tetragonal GeBi2S2Te2 (I-4m2) was studied in PET-MAD-S 1.6 (machine-learned potential) (remark: without LO-TO splitting), where its highest-frequency Γ mode without LO–TO splitting equals 218 cm^-1.
trigonal PtAsF (P3m1) (at a pressure of 2 GPa) was studied in r2SCAN+rVV10, where its computed band gap equals 0.4 eV.
HfZr (P-6m2) (+3% biaxial strain in the (0001) plane, other dimensions held) was studied in DFT-PBE (remark: without LO-TO splitting), where its highest-frequency Γ mode without LO–TO splitting equals 116 cm^-1.
Within MACE-MPA-0 (machine-learned potential), scheelite-type KTcO4 (I4_1/a) (at a pressure of 3 GPa) is found to have a cell volume per atom of 17 Å³ per atom. Experiment gives KTcO4 (I41/a) at ambient pressure a volume of 16.99 Å³/atom (diffraction).
orthorhombic strontium manganese oxide Sr2Mn2O5 (Pbam) (spin polarisation off) was studied in LDA+U (remark: doubtful: the gap is so narrow that the bands may be crossed or inverted), where its computed minimum vertical band gap equals 0.226 eV.
rhombohedral scandium gallium aluminum nitride Sc3GaAlN5 (R3m) (using the Sc3InAlN5 cell parameters) was studied in HSE03, where its computed band gap equals 1.7 eV.
Within DFT-PBEsol, orthorhombic Ge3Si5 (Amm2) ((100) biaxial strain, ε = +1%) is found to have a computed minimum vertical band gap of 0.404 eV.
Within PBE+D3(BJ), orthorhombic S (Pbam) (uniaxial strain ε = +1% along [001]) (remark: doubtful) is found to have a unit-cell parameter a of 4.294 angstrom, a unit-cell parameter b of 7.590 angstrom, a nearest-neighbor distance averaged over all atoms of 2.011 angstrom, a d_min(S–first shell) of 2.011 angstrom and a distance from S to its farthest first-shell neighbor of 2.011 angstrom.
10H-ZnS (P6_3mc) ((0001) biaxial strain, ε = -0.8%) was studied in HSE06@PBE, where its computed minimum vertical band gap equals 3.362 eV. Measurements on ZnS (sphalerite, F-43m) find a band gap of 3.8 eV (p-type).
Within r2SCAN+D3(BJ), cubic intermetallic La3Pb (Pm-3m) (remark: doubtful) is found to have a mean carrier speed at the Fermi energy of 3.241 10⁵ m/s.
Ba2YInSe5 (Cmc21) (+3% biaxial strain in the (001) plane) was studied in DFT-r2SCAN, where its hole effective mass (harmonic mean over directions) equals 0.593 m_e, its strain energy per atom equals 9.841 meV atom⁻¹ and its mean biaxial stress (tension positive) equals 1.730 GPa.
monoclinic Mg5S4Se (Cm) was studied in PET-OMat-S (machine-learned potential), where its GH equals 18.25 GPa, its Young's modulus E in the Hill approximation equals 49.05 GPa, its Poisson's ratio from the Hill-averaged bulk and shear moduli equals 0.344, its vL (polycrystal) equals 5.780 km s⁻¹, its transverse sound velocity vt of the polycrystalline aggregate equals 2.822 km s⁻¹ and its elastic Debye temperature θD equals 328.0 K.
Within DFT-r2SCAN, tetragonal Sr2FeSi2O7 (P-42_1m) is found to have a maximum local spin moment of 3.590 μ_B.
cubic nickel zirconium fluoride NiZrF6 (Fm-3m) was studied in DFT-PBE, where its computed band gap equals 1.7 eV.
cubic tantalum aluminum telluride Ta4AlTe8 (F-43m) was studied in DFT-PBE, where its ΔHf equals -0.4 eV atom⁻¹.
rhombohedral TiMoCN (R3m) was studied in PET-OMat-S (machine-learned potential) (remark: without LO-TO splitting), where its highest-frequency Γ mode without LO–TO splitting equals 661 cm^-1.